{"compound": "TaIr3Al2", "space_group": "No. 123", "system": "under 20 GPa", "method": "HSE12s+SOC", "atomic volume [Å³ per atom]": 13}
{"compound": "ordered ScSe0.2S0.8", "space_group": "No. 166", "method": "MACE-MPA-0 (machine-learned potential)", "atomic volume [Å³ per atom]": 18}
{"compound": "BeHgSiSe4", "space_group": "No. 82", "method": "DFT (PBEsol)", "atomic volume [Å³ per atom]": 23}
{"compound": "Cr3Al2B2", "space_group": "No. 65", "system": "+1% (001) biaxial strain", "method": "DFT (PBEsol)", "remark": "not the ground state", "atomic volume [Å³ per atom]": 11}
{"compound": "Cd7ZnS7Se", "space_group": "No. 160", "method": "r2SCAN meta-GGA", "atomic volume [Å³ per atom]": 25}
{"compound": "Sr2TiRuO6", "space_group": "No. 123", "system": "ordered P4/mmm structure with 67% unlike-atom pairs", "method": "r2SCAN meta-GGA", "atomic volume [Å³ per atom]": 12}
{"compound": "Pb4SSe2Te", "space_group": "No. 119", "method": "r2SCAN meta-GGA", "atomic volume [Å³ per atom]": 30}
{"compound": "SrPdCu4", "space_group": "P-6m2", "method": "PET-MAD-S 1.6 (machine-learned potential)", "atomic volume [Å³ per atom]": 16}
{"compound": "NiWSe4", "space_group": "No. 13", "system": "uniaxial strain ε = -1.5% along [100]", "method": "SevenNet-l3i5 (machine-learned potential)", "atomic volume [Å³ per atom]": 19}
{"compound": "Ag2Cu5", "space_group": "No. 166", "method": "SevenNet-l3i5 (machine-learned potential)", "atomic volume [Å³ per atom]": 14}
{"compound": "KLaP", "space_group": "No. 44", "system": "under 6 GPa", "method": "DFT (PBEsol)", "atomic volume [Å³ per atom]": 25}
{"compound": "YFe2Ge2", "space_group": "No. 139", "method": "vdW-DF-cx", "remark": "doubtful: it relaxed to a cell whose proportions differ from the given one's by over 8%", "atomic volume [Å³ per atom]": 16}
{"compound": "Sr2Zn4Ga3Sn", "space_group": "No. 115", "system": "under 4 GPa", "method": "DFT (PBEsol)", "atomic volume [Å³ per atom]": 19}
{"compound": "FeCo3", "space_group": "Pmmn", "system": "at 2.5 GPa", "method": "MEAM (force field)", "atomic volume [Å³ per atom]": 11}
{"compound": "Co3Ge2", "space_group": "No. 123", "method": "DFT (PBEsol)", "atomic volume [Å³ per atom]": 12}
{"compound": "Sb2O3", "space_group": "P63mc", "system": "at 4 GPa", "expt.": "Sb2O3 (Fd-3m) at ambient pressure: volume = 17.17 Å³/atom (diffraction)", "method": "HSE06 hybrid DFT", "atomic volume [Å³ per atom]": 13}